According to PBEsol, ZnSiN2 [R-3m] (+2% biaxial strain in the (11-20) plane, other dimensions held) has an average nearest-neighbor distance ⟨dNN⟩ of 1.999 Å, a shortest bond length from N to its first coordination sphere of 1.922 Å and a longest N–X distance (X = first-shell neighbor) of 1.955 Å.
At the AM05 level, rhombohedral Al4C3 (at 16 GPa) shows an atomic volume of 10.6 Å³ per atom. Measurements on Al4C3 (R-3m) at ambient pressure find a volume of 11.42 Å³/atom (diffraction).
At the PBEsol level, AlAs (at 3 GPa) shows an atomic volume of 22.1 Å³ per atom. Measurements on AlAs (F-43m) at ambient pressure find a volume of 22.67 Å³/atom (diffraction).
According to PBEsol, GaN has a lowest Γ-point phonon frequency excluding acoustic modes (imaginary reported as negative) of 136.1 1/cm, an orientation-averaged phonon thermal conductivity at 300 K of 227.8 W/mK, an in-plane (⊥ c) lattice thermal conductivity at 300 K of 230.6 W/mK, a c-axis component of the lattice thermal conductivity tensor at 300 K of 222.3 W/mK and a Tr(κL)/3 at 300 K with zero isotopic mass variance of 307.5 W/mK. When it is measured, the thermal conductivity is 2.3 W/(cm K), or 230 W/(m K) (wurtzite, 298 K), the thermal conductivity is 2 W/(cm K) (single crystal, 1e+18 carriers per cm³, in the basal plane, 298 K, n-type, laser flash) and the thermal conductivity is 2 W/(cm K) (single crystal, 1e+18 carriers per cm³, along c, 298 K, n-type, laser flash).